Computed values

crystal, symmetry, case, theory, remark, result, observed
W4S5Se3, P3m1, -3% biaxial strain in the (0001) plane, GFN1-xTB (tight binding), doubtful, hole mass (harmonic mean over directions) 1.290 m_e, -
trigonal LiNbO3, -, ε_biax = +1.6% in the (10-10) plane, PBEsol, -, "energy relative to the unstrained cell 3.562 meV/atom; mean in-plane stress, positive in tension 3.701 GPa", -
willemite-II Si3N4, -, ε_biax = -0.5% in the (111) plane, SCAN, -, "energy relative to the unstrained cell 1.142 meV/atom; mean in-plane stress, positive in tension -3.356 GPa", -
TaP4, P4/mmm, -, PBE, -, volume 16.9 Å³ per atom, -
Ag3Sn, P-6m2, at 2.5 GPa, SevenNet-l3i5 (machine-learned potential), -, volume 19.7 Å³ per atom, Ag3Sn (Pmmn) at ambient pressure: volume 18.49 Å³/atom (diffraction)
cubic TiH2, -, "ε_biax = -2.25% in the (110) plane, all other strains zero", PBE, -, lowest optical phonon at the zone centre (negative if imaginary) 1138 cm⁻¹, -
Li2AgSb, Fm-3m, -, RPBE, "doubtful: differences from other cells or methods may come from unequal k-meshes, smearings or other settings", lowest optical phonon at the zone centre (negative if imaginary) 62.61 cm⁻¹, -
TiO2, P3_121, ε_biax = +3.6% in the (0001) plane, Buckingham (force field), -, volume 21.6 Å³ per atom, unstrained TiO2 (P42/mnm): volume 10.40 Å³/atom (diffraction)